When Pd-site Li in MgPd2Ag in P4/mmm (sublattice concentration 1/16) is calculated with BEEF-vdW (remark: doubtful: the average over energy may be far from the value at the Fermi level itself, and can even change the other way), the density of states within about 0.4 eV of the Fermi level is 0.291 states/eV per atom.
When a neutral missing Y atom (next to 3 Ga, 12 Rh and 1 Y) in Y3Rh8Ga in Cm (cell size N_atoms = 36) is calculated with SG4, the density of states within about 0.4 eV of the Fermi level is 0.877 states/eV per atom.
When α-cobalt in P6_3/mmc is calculated with SOGGA, the density of states within about 0.4 eV of the Fermi level is 0.985 states/eV per atom, the spin polarisation near the Fermi level is -55.19 % and the largest spin moment on one atom is 1.627 μB. Measurements on Co (P63/mmc) find an ordered moment of 1.71 μB (powder, for Co).
We ran HSE on As substituting for S (site 2 of 3) in NbW3S3Se5 in Pm (1 in 6) and found that its density of states within about 0.4 eV of the Fermi level is 0.283 states/eV per atom.